Simulation summary

Task: estimate the optB88-vdW result for Al$_{2}$GeO$_{7}$Si in Cm, No. 8.
Answer: m$_{e}$* 0.47 m0

Q: What does GGA-PBE give for strontium zirconium niobium oxide (Sr$_{2}$ZrNbO$_{6}$) in I4/m, No. 87?
A: The D(E) averaged from about 0.2 eV below to about 0.2 eV above E$_{F}$ is 0.247 states/eV per atom.

Task: estimate the r²SCAN result for ScBi2AlO6 in R3.
Answer: V/N 13.1 Å3/atom

Q: What does optB88-vdW give for SnZnO2 in P4mm?
A: The enthalpy of formation is -1.31 eV per atom.

Q: What does GGA-PBE give for Hg$_{2}$SSe in P-4m2, No. 115 (remark: without LO-TO splitting)?
A: The top zone-centre optical mode is 212 cm⁻¹.

Q: What does SevenNet-l3i5 (machine-learned potential) give for strontium titanium zirconium oxide (Sr$_{2}$TiZrO$_{6}$) in Fm-3m, No. 225?
A: The V/N is 13.5 Å3/atom.

Task: estimate the PET-OMAD-S (machine-learned potential) result for a sheet of ZrCl (+0.8% biaxial strain in its plane).
Answer: strain-induced change in total energy 1.176 meV/atom and mean normal membrane stress (tension positive) 0.945 N/m

Q: What does GGA-PBEsol give for BrCl$_{3}$Li$_{4}$ in C2/m, No. 12?
A: The V/N is 17.1 Å3/atom.

Q: What does rev-vdW-DF2 give for lead tin oxide (Pb$_{3}$SnO$_{4}$) in Pm, No. 6 ((001) in-plane biaxial strain of +2%)?
A: The maximum distance from O to its first-shell neighbors is 2.514 Å and the ε$_{⊥}$ (normal to the (001) plane) is -1.011 %.

Q: What does GGA-PBE give for a sheet of SnSSe?
A: The enthalpy of formation is -0.34 eV per atom.

Task: estimate the GGA-PBE result for Cr2As in P4/nmm (+1% biaxial strain in the (001) plane) (remark: doubtful).
Answer: computed VBM–CBM gap 0.00 eV

Task: estimate the PET-OMat-S (machine-learned potential) result for CdI$_{2}$Mg$_{3}$N$_{2}$ in Cmm2, No. 35 (uniaxial strain ε = +0.8% along [010]).
Answer: strain-induced change in total energy 0.445 meV/atom and σ (uniaxial, tension positive) 0.783 GPa

Task: estimate the HSE06@PBE result for magnesium zinc oxide (Mg$_{3}$ZnO$_{4}$) in Pmm2, No. 25 (ε$_{biax}$ = +1.5% in the (010) plane, all other strains zero).
Answer: computed direct band gap 4.335 eV

Q: What does SevenNet-l3i5 (machine-learned potential) give for O$_{6}$PtSeSr$_{2}$ in C2/m, No. 12?
A: The V/N is 15.4 Å3/atom.

Q: What does GGA-PBE give for fluorite-type BaCl$_{2}$?
A: The ε(0) is 8.4.
In experiments on BaCl2 (Pnma), the static permittivity is 11.4 (293 K, anhydrous, at 60 MHz).

Task: estimate the revPBE+D3(BJ) result for BLiSe$_{2}$ in P3m1, No. 156 (ε$_{biax}$ = +3% in the (0001) plane, all other strains zero).
Answer: lowest ω$_{opt}$(Γ) (< 0 if imaginary) 38.03 cm⁻¹

Task: estimate the GGA-PBE result for Cu2Sb-type AsFe$_{2}$ ((001) in-plane biaxial strain of +1.5%).
Answer: V/N 13.2 Å3/atom
When unstrained AsFe2 (P4/nmm) is measured, the volume is 13.10 Å³/atom (diffraction).

Q: What does GGA-PBE give for trigonal CTi$_{2}$ in R-3m, No. 166 ((10-10) in-plane biaxial strain of -1.5%)?
A: The D(E) averaged from about 0.2 eV below to about 0.2 eV above E$_{F}$ is 0.588 states/eV per atom, the mean magnitude of the group velocity on the Fermi surface is 3.026 10⁵ m/s, the strain-induced change in total energy is 5.226 meV/atom and the mean in-plane stress (negative in compression) is -4.470 GPa.

Q: What does PET-OMat-S (machine-learned potential) give for tungsten vanadium oxide (WVO$_{4}$) in Cmmm, No. 65 (remark: doubtful: it relaxed to a cell whose proportions differ from the given one's by over 8%; without LO-TO splitting)?
A: The top zone-centre optical mode is 821 cm⁻¹.

Q: What does GGA-PBEsol give for L21 AlCo$_{2}$V?
A: The mass density is 7.077 g/cm3, the mean NN distance is 2.462 Å, the a is 5.685 Å and the average distance from the Co site to its 8 nearest neighbors is 2.462 Å.
Experimentally, AlCo2V (Fm-3m) has a = 5.77 Å (L2_1/B2, partial B2 disorder).

Q: What does GGA-PBE give for calcium tin selenide (CaSnSe$_{2}$) in R-3m, No. 166 ((11-20) in-plane biaxial strain of +2.25%)?
A: The c-axis length is 21.58 Å, the mass density is 4.620 g/cm3, the mean NN distance is 3.019 Å, the distance from calcium to the closest atom in its first coordination shell is 3.002 Å, the maximum distance from Ca to its first-shell neighbors is 3.066 Å and the ε$_{⊥}$ (normal to the (11-20) plane) is -1.599 %.

Task: estimate the EAM (force field) result for intermetallic PtPd$_{2}$Ni in Pmm2, No. 25.
Answer: bulk elastic modulus 221 GPa

Task: estimate the r²SCAN result for tin silicide (SnSi$_{7}$) in Cm, No. 8 (uniaxial strain ε = +1.5% along [100]).
Answer: V/N 21.9 Å3/atom

Task: estimate the MACE-MPA-0 (machine-learned potential) result for InPtAgGa in F-43m.
Answer: V/N 18.3 Å3/atom

Q: What does GGA-PBEsol give for intermetallic ThCo$_{2}$ in Fd-3m, No. 227?
A: The V/N is 15.0 Å3/atom.

Q: What does GGA-PBEsol give for hafnium tin oxide (HfSnO$_{4}$) in P-4m2, No. 115?
A: The mass density is 8.916 g/cm3, the mean NN distance is 2.038 Å, the a is 3.560 Å, the c-axis length is 5.307 Å and the average distance from the Sn site to its 4 nearest neighbors is 2.046 Å.

Task: estimate the DFT-LDA result for scandium copper gallium oxide (ScCu$_{2}$GaO$_{4}$) in P312, No. 149 ((0001) in-plane biaxial strain of +3%) (remark: doubtful).
Answer: orientationally averaged effective hole mass (harmonic average) 2.764 m0

Task: estimate the GGA-PBE result for Ge3Si in P-4m2 (+3% shear strain between [100] and [001]).
Answer: strain-induced change in total energy 3.891 meV/atom and shearing stress (τ) 1.771 GPa

Task: estimate the MACE-MPA-0 (machine-learned potential) result for rock-salt LiCl in Fm-3m.
Answer: bulk elastic modulus 40 GPa
As measured, it has a bulk modulus of 31.68 GPa (rock salt, 295 K, adiabatic, ultrasonic pulse).

Q: What does GGA-PBEsol give for GeHf$_{2}$O$_{6}$ in Immm, No. 71 (remark: doubtful: it includes the strain energy of another functional's geometry)?
A: The enthalpy of formation is -2.65 eV per atom.

Task: estimate the GGA-PBEsol result for cubic F$_{2}$Sr in Fm-3m, No. 225 (ε$_{biax}$ = +1% in the (110) plane, all other strains zero).
Answer: lowest ω$_{opt}$(Γ) (< 0 if imaginary) 197.7 cm⁻¹ and average ε$_{∞}$ 2.272
In the lab, F2Sr (Fm-3m) shows an electronic permittivity of 2.07 (on a single crystal).

Task: estimate the GGA-PBEsol result for WP2 in C2/m (remark: doubtful: it includes the strain energy of another functional's geometry).
Answer: enthalpy of formation -0.48 eV per atom